Simulation summary

HISS+SOC gives trigonal CdBeZn₂S₄ [P3m1, #156] (+4.5% shear strain between [1-100] and [0001]) a calculated minimum direct energy gap of 3.414 eV.

LDA predicts that cotunnite HfO₂ has a calculated minimum direct energy gap of 3.190 eV. Experimentally, HfO2 (phase not stated) has a smallest direct gap of 5.9 eV.

RS-DDH gives InGaAl2N4 [R-3m] (+1% biaxial strain in the (0001) plane) a calculated minimum direct energy gap of 3.683 eV.

LDA gives rutile GeO₂ [P4₂/mnm, #136] (+1% uniaxial strain along [001]) a calculated minimum direct energy gap of 1.286 eV. When unstrained GeO2 (rutile, P42/mnm) is measured, the band gap is 4.68 eV (10 K, optical absorption).